PBE+U gives ordered Ba0.5Ca0.5PbTi2O6 (Amm2) (remark: doubtful) a CBM effective mass of 1.08 m_e. GGA-PBEsol gives a (110)-oriented fcc Cu surface (d_slab = 7.5 Å) (remark: doubtful) a mean density of states in a window of roughly ±0.2 eV centred on E_F of 0.344 states/eV per atom. vdW-DF-cx gives HfRh3 (Pm-3m) a mean density of states in a window of roughly ±0.4 eV centred on E_F of 0.916 states/eV per atom. DFT-LDA predicts that the (010) surface of rammelsbergite (NiAs2) (d_slab = 11.5 Å) (remark: doubtful: it includes the strain energy of another functional's geometry) has a specific surface energy of 1.30 J/m². GGA-PBE gives a (100)-oriented Ta2O5 surface (Cmmm) (d_slab = 3.9 Å) an ionization potential (IP) of 6.76 eV. GGA-PBEsol gives Re2MoTi (Fm-3m) a mean density of states in a window of roughly ±0.2 eV centred on E_F of 0.396 states/eV per atom and a mean carrier speed at the Fermi energy of 4.124 10⁵ m/s. GGA-PBE predicts that WNbTaC3 (Imm2) has a mean atomic volume of 10.9 Å³/atom. DFT-LDA gives a sheet of Mo2S3Se (C2/m) (1 layer) (remark: doubtful) an ionization potential (IP) of 6.25 eV. HSE06@PBE predicts that a (110) slab of GaSb (approx. thickness 13 Å, As instead of the outermost Sb) has a calculated E_g (direct) of 0.806 eV. HSE06+D3(BJ)-ATM gives a freestanding sheet of ordered W0.5Mo0.5Se2 (Pmmn) (layer number N = 1) a calculated bandgap energy of 2.05 eV. In the lab, W0.5Mo0.5Se2 (monolayer, P63/mmc) shows an optical gap of 1.65 eV (monolayer, 12 K, photoluminescence). WC predicts that SiSn (Ama2) has a mean density of states in a window of roughly ±0.2 eV centred on E_F of 0.091 states/eV per atom. GGA-PBEsol gives the neutral V(Ca) defect in Mg4CaO5 (R-3m) (calculated in a cell of 40 atoms) a mean radial displacement of the defect's first coordination shell (positive outward) of 0.093 Å and a maximum host-atom displacement Δr_max of 0.096 Å. GGA-PBEsol predicts that a (10-10)-oriented ordered CuIn0.5Al0.5O2 surface (P-3m1) (d_slab = 10.6 Å) has a calculated bandgap energy of 0.47 eV. GGA-PBE predicts that the neutral Cd(i) defect in ordered CdS0.5Se0.5 (R-3m) (28-atom cell, chemical potentials of the pure elements) has a defect formation enthalpy ΔH_f of 1.33 eV. DFT-LDA gives In substituting for Pb in PbCdTe2 (R-3m) (1 in 7) a substitution energy of 0.11 eV. PET-MAD-S 1.6 (machine-learned potential) predicts that AlGaAs2 (P3m1) has a mean atomic volume of 22.9 Å³/atom.